Computed values

| Crystal | Space group | Case | Functional | Result | lab value |
|---|---|---|---|---|---|
| cubic HfPbO3 | - | - | DFT (PBEsol) | a-axis length 4.125 Å; density 10.26 g/cc; average nearest-neighbor distance 2.233 Å | - |
| CrAgS2 | R3m | +1% uniaxial strain parallel to [0001] | r2SCAN meta-GGA | a-axis length 3.516 Å; cell length c 20.56 Å; density 5.069 g/cc; average nearest-neighbor distance 2.412 Å; shortest Cr–neighbor distance in the first coordination shell 2.391 Å; longest Cr bond length in the first coordination shell 2.444 Å | unstrained CrAgS2 (R3m): a = 3.496, c = 20.53 Å (diffraction) |
| Ta2O5 | Pmmn | at 6 GPa | DFT (PBE) | a-axis length 3.835 Å; lattice constant b 13.02 Å; cell length c 3.863 Å; density 7.607 g/cc; average nearest-neighbor distance 1.931 Å; longest Ta bond length in the first coordination shell 2.205 Å | Ta2O5 (orthorhombic) at ambient pressure: density = 8.02 g/cm³ (theoretical density) |
| Au6AgRbS4 | Cm | -1% uniaxial strain parallel to [010] | DFT (PBE) | a-axis length 17.27 Å; lattice constant b 4.448 Å; cell length c 8.675 Å; density 7.492 g/cc; average nearest-neighbor distance 2.450 Å; shortest Ag–neighbor distance in the first coordination shell 2.485 Å | - |
| NiMnPI | P3m1 | - | DFT (PBE) | a-axis length 3.617 Å; cell length c 6.549 Å; density 6.077 g/cc; average nearest-neighbor distance 2.474 Å | - |
| Al2Nb3Ti3C4 | P3m1 | (0001) plane strained biaxially by +1% | DFT (PBEsol) | a-axis length 3.107 Å; cell length c 18.52 Å; density 5.626 g/cc; average nearest-neighbor distance 2.258 Å; shortest Nb–neighbor distance in the first coordination shell 2.141 Å; longest Nb bond length in the first coordination shell 2.147 Å | - |
| TiTa4NbC6 | P3m1 | +0.8% uniaxial strain along [0001] | DFT (PBEsol) | a-axis length 3.123 Å; cell length c 15.42 Å; density 11.94 g/cc; average nearest-neighbor distance 2.209 Å; shortest Ta–neighbor distance in the first coordination shell 2.207 Å; longest Ta bond length in the first coordination shell 2.225 Å | - |
| HfAl2SnO6 | P4/mmm | - | DFT (PBE) | a-axis length 3.708 Å; cell length c 7.515 Å; density 7.184 g/cc; average nearest-neighbor distance 1.998 Å; shortest Al–neighbor distance in the first coordination shell 1.836 Å; longest Al bond length in the first coordination shell 1.922 Å | - |
| Ti3Rh3Co2 | Pbam | - | DFT (PBE) | a-axis length 5.311 Å; lattice constant b 10.26 Å; cell length c 4.029 Å | - |
| MnNbB4 | Pmmm | - | DFT (PBEsol) | a-axis length 3.047 Å; lattice constant b 3.165 Å; cell length c 5.206 Å; density 6.321 g/cc; average nearest-neighbor distance 1.921 Å; shortest Mn–neighbor distance in the first coordination shell 2.316 Å | - |
| NbTaO5 | Pm | -1% uniaxial strain parallel to [001] | DFT-LDA | a-axis length 3.799 Å; lattice constant b 3.809 Å; cell length c 6.644 Å; density 6.311 g/cc; longest O bond length in the first coordination shell 2.220 Å; average transverse strain 0.526 % | - |
| NbMoSe2Te2 | P-6m2 | +1% biaxial strain in the (0001) plane | rev-vdW-DF2 | a-axis length 3.529 Å; cell length c 13.18 Å; density 7.030 g/cc; average nearest-neighbor distance 2.676 Å; shortest Mo–neighbor distance in the first coordination shell 2.729 Å; longest Mo bond length in the first coordination shell 2.729 Å | - |